Calculated properties

## Lu2PtH2Se in R3m, No. 160
r²SCAN+D3 results
formation energy: -1.1 eV/atom

## K4NbSe4F in P-43m, No. 215
hybrid DFT (HSE06) results
theoretical least direct gap: 3.17 eV

## silver aluminum sulfide in P3m1, No. 156
DFT (r2SCAN) results
hole mass in the heaviest direction: 1.25 mₑ
holes' distance to the next band at their edge: 0.43 eV
least vertical distance from the electrons' band to the next, near its edge: 2.92 eV
holes' least distance to the next band, among the states near their edge: 0.00 eV
distance from the electrons' edge to the other spin's: 0.00 eV
distance from the holes' edge to the other spin's: 0.00 eV

## Li2Ba2CeO5 in C2/m, No. 12
DFT (r2SCAN) results
formation energy: -2.9 eV/atom

## ZnMoO4·H2O in P-1, No. 2
QSGW results
least direct gap by QSGW: 7.53 eV

## HfOs2P2 in P-3m1
DFT (r2SCAN) results
volume: 16 Å³/atom

## Na8(HPO4)(PO4)2 in Pmn2_1, No. 31
DFT (r2SCAN) results
formation energy: -2.3 eV/atom

## ScSn3SbTe3 in Pm-3m
r²SCAN+rVV10 results
formation energy: -0.4 eV/atom

## Cu3Ga4Al in P4/mmm, No. 123
r²SCAN+rVV10 results
magnetic moment: 0.0 μB/atom

## CoF2 in Fm-3m
r²SCAN+U results
volume: 10 Å³/atom
measured: CoF2 (P42/mnm): volume 11.68 Å³/atom (293 K, diffraction)

## SrSbTe2 in P4/nmm, No. 129
a learned potential, which relaxed it where DFT didn't results
volume, as a learned potential alone relaxes it: 33.76 Å³ per atom
formation energy, as a learned potential alone relaxes it: -0.920 eV per atom
energy above rivals, as a learned potential alone relaxes it: 144 meV per atom

## ZnAu2O4 in Fddd
DFT (r2SCAN) results
density: 9.08 g/cm³
energy above competing phases: 74 meV/atom
cohesive energy: 3.31 eV/atom